RbCrF6 [R-3], -2.4% biaxial strain in the (0001) plane by HSEsol (remark: without LO-TO splitting) -> highest Γ-point phonon frequency 701 1/cm
La2CaAl [P4mm] by MACE-MPA-0 (machine-learned potential) -> C44 27.46 GPa, Poisson's ratio (Hill) 0.225, longitudinal wave speed cL in a polycrystal 3.500 km/s, isotropic aggregate VS 2.086 km/s, elastic Debye temperature θD 216.2 K
Al2GeSe [I-42d] by LDA (remark: without LO-TO splitting) -> highest Γ-point phonon frequency 393 1/cm
VPd2Al [Fm-3m] by AM05 (remark: not the ground state) -> ΔHf -0.4 eV atom⁻¹
HfAuCuZn [F-43m] by PET-OMat-S (machine-learned potential) -> average volume per atom 16 Å³ per atom
Nb6Ga2C [P4/mmm] by GGA-PBEsol (remark: without LO-TO splitting) -> highest Γ-point phonon frequency 718 1/cm
Zr5Hg [P4/mmm] by MS-PBEl -> ΔHf -0.1 eV atom⁻¹
NbRuRhCu [Pmmm] by optB88-vdW -> density of states within about 0.2 eV of the Fermi energy 0.977 states/eV per atom, Fermi-surface average of vF 2.699 10⁵ m/s
CuNO3 [R-3c] by GGA-PBEsol -> conduction-band effective mass 1.42 mₑ
ZrRuAuZn [Pmmm], on the lattice of ZrRuRhZn by r²SCAN -> average nearest-neighbor distance 2.705 Å, mean bond length between the Au site and its 14 nearest neighbours 2.887 Å
Mg2Rh2P [P4/mbm] by TM -> density of states within about 0.2 eV of the Fermi energy 0.449 states/eV per atom
ScAsO4 [Cmmm] by HSE -> calculated smallest valence-to-conduction band gap at the same k-point 2.702 eV
Ti3Nb3Au2 [R32] by HSE (remark: doubtful: it includes the strain energy of another functional's geometry) -> ΔHf -0.3 eV atom⁻¹
Ge4S2SeTe [Cm] by LDA -> ΔHf -0.3 eV atom⁻¹
TiCo2Pt [P4/mmm] by SevenNet-l3i5 (machine-learned potential) -> compression modulus 204 GPa
HfTi2N2 [C2/m] by GGA-PBEsol -> density of states within about 0.4 eV of the Fermi energy 0.385 states/eV per atom
Ba2PtSi [R3m] by GGA-PBEsol -> room-temperature resistivity 78 uOhm cm
La3BiO6 [R-3] by GGA-PBEsol -> direction-averaged optical dielectric constant 4.880, static refractive index n(0) averaged over directions 2.209, linear birefringence (e-ray index minus o-ray index) -0.058
L12 Ni3Co [Pm-3m], +0.8% biaxial strain in the (001) plane by GGA-PBEsol -> wavenumber of the lowest-lying optical phonon at the Brillouin zone centre (negative if imaginary) 202.9 1/cm
VMoSSe3 [P3m1], on the lattice of NbMoSSe3 by LAK -> density of states within about 0.2 eV of the Fermi energy 0.082 states/eV per atom, spin polarization around the Fermi energy 6.82 %, maximum site-projected spin moment 1.164 μB
Sc4HfTiIn6 [I4/mmm] by r²SCAN -> spin polarization around the Fermi energy 16.84 %, maximum site-projected spin moment 0.934 μB
SeTe2 [P1], +1% biaxial strain in the (001) plane, other dimensions held by HSE06+D3 -> average nearest-neighbor distance 2.616 Å, shortest bond length from Se to its first coordination sphere 2.580 Å, longest Se bond length in the first coordination shell 2.598 Å
Ru3Ir [Pmm2] by r²SCAN -> calculated density 15.06 g/cm3, average nearest-neighbor distance 2.652 Å, unit cell dimension a 2.711 Å, unit cell dimension b 4.285 Å, unit-cell edge length c 4.702 Å, mean bond length between the Ir site and its 12 nearest neighbours 2.685 Å
MoP2 [Cmc21], -1.5% uniaxial strain along [100], other dimensions held by r²SCAN -> wavenumber of the lowest-lying optical phonon at the Brillouin zone centre (negative if imaginary) 220.7 1/cm
Au2CdSiSe2Te2 [C2] by GGA-PBEsol -> average volume per atom 26 Å³ per atom
KInCl4 [I41/a] by PET-MAD-S 1.6 (machine-learned potential) -> Voigt–Reuss–Hill shear modulus 6.54 GPa, polycrystalline Young's modulus (Hill) 17.08 GPa, C11 25.20 GPa, C12 11.78 GPa, C13 10.04 GPa, C33 19.65 GPa
NaInSTe [Cc] by GGA-PBEsol -> elastic Debye temperature θD 135.5 K
Zr2TiSn [P4/mmm] by SCAN+rVV10 -> average volume per atom 21 Å³ per atom
Pb2IrO3 [Immm] by HSE -> ΔHf -0.6 eV atom⁻¹
Nb3W [Pm-3n], +1.12% shear strain between [001] and [110] by r²SCAN -> density of states within about 0.2 eV of the Fermi energy 1.183 states/eV per atom, elastic strain energy -0.153 meV/atom, shear stress σs -0.121 GPa
RbCuTe [P63/mmc] by HSE03 -> calculated smallest valence-to-conduction band gap at the same k-point 1.331 eV
BN [F-43m], +1.2% uniaxial strain along [111] by SCAN -> average volume per atom 6 Å³ per atom; vs lab value: unstrained BN (F-43m): volume = 5.91 Å³/atom (diffraction)